First-principles data

DFT (PBEsol) run on MgZn2O3 (C2/m), C2/m order with 44% unlike pairs finished: ρ = 5.857 g cm⁻³, mean nearest-neighbour distance = 2.113 angstrom, lattice constant a = 15.60 angstrom, b lattice parameter = 3.011 angstrom, lattice parameter c = 5.195 angstrom, ∠(a, c) of the conventional cell = 109.4 degrees
HSE06@PBE run on orthorhombic InS (Pnnm, orthorhombic), under +1.5% shear between [100] and [001] finished: computed min. direct gap = 2.284 eV [experiment: unstrained InS (orthorhombic, Pnnm): smallest direct gap = 2.58 eV (single crystal, 10 K, optical absorption)]
DFT (PBE) run on Ba₄CaZr₅O₁₅ (Cmmm, orthorhombic), under uniaxial strain of -2% in the [001] direction finished: strain energy = 5.250 meV per atom, uniaxial stress (tension positive) = -5.811 GPa
modified Tersoff (force field) run on hexagonal diamond Si (P6₃/mmc, hexagonal), under uniaxial strain of +2.4% in the [11̄00] direction finished: wavenumber of the lowest-lying optical phonon at the Brillouin zone centre (negative if imaginary) = 184.6 cm-1